DFT results

1. D0a NbNi3: LDA formation energy per atom -0.4 eV per atom; vs measured: formation enthalpy -130 kJ/mol (give or take 0.049, by calorimetry)
2. gallium(III) arsenide (GaAs): GGA-PBE volume per atom 24 Å³/atom; vs measured: volume 22.59 Å³/atom (diffraction)
3. perovskite erbium orthoferrite: RPBE unit-cell edge length a 5.662 angstrom, b-axis lattice constant 7.728 angstrom, c-axis lattice parameter 5.294 angstrom; vs measured: a = 5.582, b = 7.591, c = 5.263 Å (diffraction, on the paper's own axes)
4. CuCd(SeO3)2 (space group #14): HSE (remark: in its own antiferromagnetic order) magnetization M 0.0 Bohr magnetons per atom
5. ferrous oxide (FeO) (space group #225): LDA (remark: in its own antiferromagnetic order) magnetization M 0.0 Bohr magnetons per atom
6. zinc-blende manganese monosulfide: LAK volume per atom 22 Å³/atom; vs measured: volume 21.95 Å³/atom (diffraction)
7. zinc-blende GaP (space group F-43m), on the r2SCAN structure: RPA cohesive energy E_coh 3.56 eV per atom; vs measured: cohesive energy 165.6 kcal/mol (298 K)
8. demicheleite-(Cl) (BiSCl) (space group Pnma): optB86b-vdW unit-cell edge length a 7.804 angstrom, b-axis lattice constant 3.993 angstrom, c-axis lattice parameter 9.887 angstrom; vs measured: a = 7.75, b = 3.994, c = 9.976 Å (powder X-ray diffraction, on the paper's own axes)
9. B2 LaMg: r²SCAN volume per atom 32 Å³/atom; vs measured: volume 31.05 Å³/atom (diffraction)
10. hafnium tin carbide MAX phase: vdW-DF3-opt2 elastic constant C33 258 GPa, elastic constant C44 102 GPa, elastic constant C66 91.3 GPa
11. α-niobium dioxide: BLYP shear modulus of a randomly oriented polycrystal 81.9 GPa, E_iso 216 GPa, isotropic Poisson ratio ν 0.318, elastic constant C11 320 GPa, elastic constant C12 123 GPa, elastic constant C13 142 GPa; vs measured: shear modulus 97.7 GPa (tetragonal, 298 K, Hill average from single-crystal constants, ultrasonic pulse), Poisson's ratio 0.319 (tetragonal, 296 K, Hill average from single-crystal constants, ultrasonic pulse), C11 433 GPa (low-temperature phase (distorted rutile), at low temperature), C12 93 GPa (295 K, ultrasonic velocities), C13 171 GPa (low-temperature phase (distorted rutile), at low temperature)
12. zirconium germanate (ZrGeO4) (space group #88): PBE+D3 unit-cell edge length a 4.890 angstrom, c-axis lattice parameter 10.613 angstrom; vs measured: a = 4.87, c = 10.57 Å (scheelite type)
13. chalcopyrite cadmium tin phosphide: optB88-vdW volume per atom 26 Å³/atom
14. Th3P4-type La3Se4: revTPSS formation energy per atom -2.1 eV per atom; vs measured: formation enthalpy -1340 kJ/mol, or -1.984 eV/atom (298 K)
15. iron phosphorus trisulfide (FePS3) (space group #12), r2SCAN+rVV10 optimized structure: mTASK computed band gap 1.4 eV
16. delafossite CuGaO2 (space group R-3m): r2SCAN0 computed min. direct gap 5.02 eV; vs measured: CuGaO2 (Pna21): optical gap 1.47 eV (at an unstated temperature, by diffuse reflectance, on a powder)
17. scheelite-type lead(II) tungstate (space group #88), structure relaxed at the r²SCAN level: DD-RSH-CAM with spin-orbit coupling computed min. direct gap 5.19 eV; vs measured: band gap 3.9 eV (scheelite)
18. Mo (space group Im-3m): HSE06+D3 Debye temperature θD 521 K; vs measured: Debye temperature 450 K (compiled low-temperature limit)
19. aluminum nitride (AlN): revPBE+D3 (remark: of the electrons alone, at long wavelengths) refractive index 2.12, birefringence magnitude 0.0532; vs measured: refractive index 2.1 (infrared)
20. europium(II) tungstate (EuWO4) (space group #88): HSE low-frequency dielectric constant 10; vs measured: static permittivity 7.3 (scheelite type, at 450 kHz)
21. BaPd(IO3)4 (space group P1), on the r2SCAN structure: mBJ computed min. direct gap 2.53 eV; vs measured: band gap 1.97 eV (UV-vis diffuse reflectance)
22. Ba2In2Se5 (space group Pbca): r2SCAN+rVV10 computed band gap 1.9 eV
23. NaInSe2 (space group #166), structure relaxed at the r²SCAN level: HSE06 with spin-orbit coupling computed band gap 1.8 eV
24. indium monotelluride (InTe) (space group #225): GGA-PBEsol (remark: the same as without the splitting, since it is a metal in PBEsol) maximum Gamma-point phonon wavenumber with the LO-TO correction 89.7 cm-1